IGZO (space group R3m, no. 160), (10-10) in-plane biaxial strain of +1% | HSE06 | unit-cell parameter c: 26.11 angstrom | density: 6.295 g cm⁻³ | mean nearest-neighbour distance: 1.993 angstrom | minimum first-shell distance around O: 1.909 angstrom | longest center-to-vertex distance in the O coordination polyhedron: 2.202 angstrom | lattice strain Δd/d0 of the (10-10) planes: -1.010 % [lab value: InGaZnO4 (amorphous): density = 5.9 g/cm³ (film, X-ray reflectivity)]
BaRuPF (space group P4/nmm, no. 129), +2% [100] uniaxial strain | r2SCAN | unit-cell parameter c: 9.298 angstrom | density: 6.098 g cm⁻³ | mean nearest-neighbour distance: 2.467 angstrom | minimum first-shell distance around F: 2.609 angstrom | longest center-to-vertex distance in the F coordination polyhedron: 2.907 angstrom | mean lateral strain ε_lat: -0.647 %
In6GaN7 (space group R3, no. 146), +1.2% [1-100] uniaxial strain | r2SCAN | unit-cell parameter c: 8.526 angstrom | density: 6.755 g cm⁻³ | mean nearest-neighbour distance: 2.092 angstrom | minimum first-shell distance around Ga: 1.974 angstrom | longest center-to-vertex distance in the Ga coordination polyhedron: 1.983 angstrom | mean lateral strain ε_lat: -0.372 %
Sn2PtTe6 (space group P-3m1), -2.4% biaxial strain in the (10-10) plane | r2SCAN+rVV10 | unit-cell parameter c: 17.80 angstrom | density: 7.661 g cm⁻³ | mean nearest-neighbour distance: 2.863 angstrom | minimum first-shell distance around Te: 2.698 angstrom | longest center-to-vertex distance in the Te coordination polyhedron: 3.533 angstrom | lattice strain Δd/d0 of the (10-10) planes: 1.909 %
Ga4Al2PSb5 (space group R3, no. 146), (10-10) in-plane biaxial strain of -3% | HSE06 | unit-cell parameter c: 20.39 angstrom | density: 5.120 g cm⁻³ | mean nearest-neighbour distance: 2.505 angstrom | minimum first-shell distance around Sb: 2.579 angstrom | longest center-to-vertex distance in the Sb coordination polyhedron: 2.681 angstrom | lattice strain Δd/d0 of the (10-10) planes: 1.926 %
CS2 (space group Cmce), at 4 GPa | r2SCAN+D3(BJ) (remark: doubtful) | unit-cell parameter c: 8.485 angstrom
NTe (space group Cmcm), started as Cmcm | r2SCAN+rVV10 (remark: doubtful: two programs disagree under rev-vdW-DF2) | unit-cell parameter c: 4.217 angstrom | mean nearest-neighbour distance: 1.980 angstrom | shortest Te nearest-neighbor distance: 1.980 angstrom
Tl5AuO2Se (space group P4/mmm, no. 123) | r2SCAN (remark: doubtful: two programs disagree under PBEsol) | unit-cell parameter c: 9.356 angstrom
Ni3Au3Sn2 (space group Pm, no. 6), (001) in-plane biaxial strain of +1.6% | r2SCAN (remark: doubtful: the cells may differ in a second way, such as a distortion that only some of them made, so their differences needn't come from the stated change) | unit-cell parameter c: 5.465 angstrom | mean nearest-neighbour distance: 2.618 angstrom | minimum first-shell distance around Sn: 2.561 angstrom
Ir8Ni (space group I4/mmm, no. 139), -1.5% [100] uniaxial strain | r2SCAN | unit-cell parameter c: 3.837 angstrom | density: 21.39 g cm⁻³ | mean nearest-neighbour distance: 2.651 angstrom | minimum first-shell distance around Ni: 2.643 angstrom | longest center-to-vertex distance in the Ni coordination polyhedron: 2.703 angstrom | mean lateral strain ε_lat: 0.376 %
YFe2Ge2 (space group I4/mmm, no. 139), (001) in-plane biaxial strain of +2.25% | PBEsol (remark: doubtful) | unit-cell parameter c: 9.632 angstrom | lattice strain Δd/d0 of the (001) planes: -2.879 % [lab value: unstrained YFe2Ge2 (I4/mmm): a = 3.966, c = 10.43 Å (polycrystal, powder X-ray diffraction)]
TiPd2 (space group I4/mmm, no. 139), +1.5% [100] uniaxial strain | r2SCAN | unit-cell parameter c: 8.733 angstrom | density: 9.476 g cm⁻³ | mean nearest-neighbour distance: 2.666 angstrom | minimum first-shell distance around Pd: 2.666 angstrom | longest center-to-vertex distance in the Pd coordination polyhedron: 3.297 angstrom | mean lateral strain ε_lat: -0.909 % [lab value: unstrained TiPd2 (MoSi2 type, I4/mmm): a = 3.24, c = 8.48 Å]
3R-LaCuO2, (10-10) in-plane biaxial strain of +0.8% | HSE06 | unit-cell parameter c: 17.17 angstrom | density: 5.335 g cm⁻³ | mean nearest-neighbour distance: 1.972 angstrom | minimum first-shell distance around La: 2.440 angstrom | longest center-to-vertex distance in the La coordination polyhedron: 2.455 angstrom | lattice strain Δd/d0 of the (10-10) planes: -0.683 % [lab value: unstrained LaCuO2 (delafossite, R-3m): a = 3.833, c = 17.092 Å]
Fe2P-type Pt2Ge (space group P-62m, no. 189) | r2SCAN (remark: doubtful) | unit-cell parameter c: 3.552 angstrom [lab value: c = 3.55 Å (C22 type)]
C7H5F2NO (space group P21) | r2SCAN+D3(BJ) (remark: doubtful: two programs disagree under rVV10) | unit-cell parameter c: 8.413 angstrom [lab value: a = 4.468, b = 8.486, c = 8.881 Å (single crystal, 123 K, single-crystal X-ray diffraction, on the paper's own axes)]
Hf3Ru4Zn (space group R-3m) | PBEsol (remark: doubtful) | unit-cell parameter c: 21.68 angstrom